Computed values

Q: What does M08-HX give for Sr2NbN3 (C2/c) (+2% (001) biaxial strain, out-of-plane dimension fixed)?
A: The calculated smallest direct gap is 5.739 eV.

Q: What does DFT-LDA give for Ag2Cr3TaS8 (R-3m) (all spins aligned parallel)?
A: The volume is 17.9 Å³ per atom.

Task: estimate the r²SCAN result for CoAgAl6 (R-3).
Answer: density of states within about 0.2 eV of the Fermi level 0.408 states/eV per atom

Task: estimate the r²SCAN result for Ni2Ag2Cu3Al3 (Cm) (at 12 GPa).
Answer: lattice constant a 12.20 Å, lattice constant b 3.807 Å, lattice constant c 5.906 Å, density 7.849 g/cm³, mean distance to the nearest neighbour 2.373 Å and shortest distance from Cu to its first shell of neighbours 2.281 Å

Task: estimate the HSE06+BSE result for PbTa2O2F8 (P-1).
Answer: binding energy of the lowest direct exciton 2.588 eV, energy of the lowest bright exciton 4.684 eV and refractive index at 589 nm with excitons 1.793

Q: What does SevenNet-0 (machine-learned potential) give for FeCo2PtN (P4/mmm) ((001) plane strained biaxially by -1%)?
A: The volume is 10.6 Å³ per atom.

Task: estimate the MACE-MPA-0 (machine-learned potential) result for WIr3Ni4 (I4/mmm) (remark: without LO-TO splitting).
Answer: highest zone-center phonon frequency 233 cm⁻¹

Task: estimate the HSE result for tetragonal tungsten bronze K3Li2Nb5O15 (P4/mbm) ((110) plane strained biaxially by -1.5%).
Answer: mean electron effective mass 0.51 electron masses

Task: estimate the r²SCAN result for Sr2AgO2I (R-3m).
Answer: elastic constant C33 86.12 GPa, elastic constant C44 14.56 GPa, Poisson's ratio (Hill average) 0.331, longitudinal speed of sound in a polycrystal 3.905 km/s, transverse speed of sound in a polycrystal 1.961 km/s and elastic Debye temperature 224.1 K

Q: What does GGA-PBEsol give for Ti3Ru2Ir (I4/mmm) (I4/mmm ordered phase, 56% dissimilar pairs)?
A: The density of states within about 0.4 eV of the Fermi level is 0.891 states/eV per atom and the energy relative to the P4/mmm order is -4.701 meV/atom.

Task: estimate the r²SCAN+rVV10 result for Pt5Ni4Cu (P4/mmm).
Answer: net magnetic moment 0.53 μB per atom

As measured, FeCo2Ge (Fm-3m) has a = 5.743 Å (powder X-ray diffraction).
Task: estimate the GGA-PBEsol result for Heusler FeCo2Ge (Fm-3m).
Answer: lattice constant a 5.649 Å, density 9.079 g/cm³, mean distance to the nearest neighbour 2.446 Å, shortest distance from Co to its first shell of neighbours 2.446 Å and longest distance from Co to its first shell of neighbours 2.446 Å

Q: What does MACE-MPA-0 (machine-learned potential) give for Lu3IrO6 (R-3) (remark: without LO-TO splitting)?
A: The highest zone-center phonon frequency is 571 cm⁻¹.

Q: What does HSE give for A15 Nb3Ge ((111) plane strained biaxially by -0.5%) (remark: doubtful: the cells may differ in a second way, such as a distortion that only some of them made, so their differences needn't come from the stated change)?
A: The density of states within about 0.2 eV of the Fermi level is 0.965 states/eV per atom.

Task: estimate the GGA-PBEsol result for In4Al3As4Bi3 (R3m) (with the lattice vectors of In4Al3As4Sb3).
Answer: density of states within about 0.4 eV of the Fermi level 0.130 states/eV per atom

Task: estimate the HSE result for Co2Pt7 (P-31m).
Answer: calculated band gap 0.00 eV